Computed values

* LaSeF in P-6m2: PBEsol single-crystal elastic constant C13 36.61 GPa, single-crystal elastic constant C33 141.6 GPa, single-crystal elastic constant C44 39.32 GPa, isotropic Poisson ratio (VRH) 0.285, longitudinal wave velocity of the polycrystalline aggregate 4.816 km s⁻¹, S-wave velocity of the polycrystalline material 2.639 km s⁻¹
* Y2AlN in C2/m: r2SCAN density of states N(E) averaged over approximately EF ± 0.4 eV 0.462 states/eV per atom, highest zone-center phonon frequency of the computed cell 403.9 cm⁻¹
* SrMgBr2 in R-3m: r2SCAN-L formation energy per atom -1.4 eV atom⁻¹
* Cs3Au2I in Immm, -2% uniaxial strain along [001]: TASK computed minimum direct band gap 4.926 eV
* Pd3Si2 in R-3m, biaxial ε∥ = -2.4%, (0001) plane: MACE-MPA-0 (machine-learned potential) elastic strain energy 7.068 meV atom⁻¹, avg. in-plane stress (+ = tension) -3.303 GPa
* SnSTe in P3m1: rVV10 lowest zone-center optical phonon frequency (negative if imaginary) 24.28 cm⁻¹
* MgScNO in P4/mmm, P = 2.5 GPa: PBEsol (remark: without LO-TO splitting) highest phonon wavenumber at q = 0 (without LO–TO splitting) 550 cm⁻¹
* Ba3Sn2S7 in I4/mmm: TASK density of states N(E) averaged over approximately EF ± 0.4 eV 0.290 states/eV per atom
* Zr2GaO in Cm: HSE06 computed bandgap 0.0 eV
* SrCaAg2 in P4/mmm: r2SCAN out-of-plane (c-axis) ρλ product 11.37 10⁻¹⁶ Ω m²
* B33 HfNi in Cmcm: PBEsol unit-cell parameter a 3.200 angstrom, cell parameter along the b axis 9.722 angstrom, lattice parameter c 4.018 angstrom, calculated density 12.60 g/cm^3, avg. NN distance rNN 2.606 angstrom; vs experiment: a = 3.22, b = 9.82, c = 4.12 Å (cell quoted from ICSD entry 638689, on the paper's own axes)
* LaRhGe in P-6m2, keeping the LaNiGe lattice: HISS+SOC computed bandgap 0.0 eV
* Pb3Sn2SeTe4 in R-3m: HSE06 computed minimum direct band gap 0.700 eV
* Cs2CoS2F in P-3m1, +0.75% axial strain in the [0001] direction: LDA elastic strain energy 0.354 meV atom⁻¹, longitudinal stress in uniaxial tension (+) or compression (−) 0.739 GPa
* P2Te5 in C2/m: rVV10 formation energy per atom 0.1 eV atom⁻¹
* Ge3CO8 in C2: PBEsol calculated density 3.257 g/cm^3, avg. NN distance rNN 1.603 angstrom, unit-cell parameter a 7.134 angstrom, cell parameter along the b axis 11.54 angstrom, lattice parameter c 4.730 angstrom, β angle of the conventional unit cell 110.4 degrees
* Sc2CuIn in P4/mmm, on the lattice of Sc2AuIn: PBEsol density of states N(E) averaged over approximately EF ± 0.2 eV 0.894 states/eV per atom, average Fermi velocity 2.946 10⁵ m/s, Drude plasma energy ħω_p averaged over directions 3.767 eV, ωp (basal plane) 3.887 eV, c-axis unscreened plasma energy 3.515 eV, bulk resistivity × MFP, directional mean 13.48 10⁻¹⁶ Ω m²
* Al3NP2 in Imm2, at 10 GPa: vdW-DF2 computed bandgap 0.8 eV
* KAgSe in P4/nmm, +3.6% shear, axes [001] and [110]: PET-OMAD-S (machine-learned potential) elastic strain energy 1.320 meV atom⁻¹, τ_shear 0.463 GPa
* MoRuAl in I4mm: LDA mean atomic volume 14 Å^3/atom
* WMn2 in Fd-3m: PBEsol+DMFT max. long-lived d moment (PM state) 0.410 Bohr magnetons, max. d-shell μ_inst 2.026 Bohr magnetons, quasiparticle mass enhancement factor m*/mb 1.399
* SnSi5C6 in Pmm2: WC conduction-band effective mass 0.29 m_e
* Y2InAl in Amm2, keeping the Y2InSn lattice: HSE06 computed bandgap 0.0 eV
* Mg4Bi6O13 in Amm2: LDA conduction-band effective mass 0.61 m_e
* MgY3O in Pm-3m: HSE06 density of states N(E) averaged over approximately EF ± 0.2 eV 0.379 states/eV per atom, modulus of rigidity (Hill average) 54.43 GPa, aggregate Young's modulus Y (VRH) 131.1 GPa, single-crystal elastic constant C11 131.9 GPa, single-crystal elastic constant C12 44.82 GPa, single-crystal elastic constant C44 63.20 GPa
* NaGaO2 (sodium metagallate) in I-42d, biaxial ε∥ = -1%, (100) plane: HSE06 computed bandgap 4.5 eV
* Pd4Te in P-42_1c: PET-MAD-S 1.6 (machine-learned potential) formation energy per atom -0.2 eV atom⁻¹
* BaSrMg4 in F-43m: HSE06 (remark: doubtful: it includes the strain energy of another functional's geometry) formation energy per atom -0.1 eV atom⁻¹
* Mg2Hg2SSe3 in P3m1, -1% biaxial strain in the (10-10) plane: HSE06 lowest zone-center optical phonon frequency (negative if imaginary) 21.52 cm⁻¹
* B4AlSb3As2 in Imm2, +2.25% axial strain in the [001] direction: AM05 density of states N(E) averaged over approximately EF ± 0.2 eV 0.088 states/eV per atom
* Ta2Ti3Ni in R-3m: HSE03+SOC density of states N(E) averaged over approximately EF ± 0.2 eV 0.568 states/eV per atom
* InGa5Sb6 in P3m1, biaxial ε∥ = -3%, (10-10) plane: r2SCAN+D3(BJ) mean atomic volume 28 Å^3/atom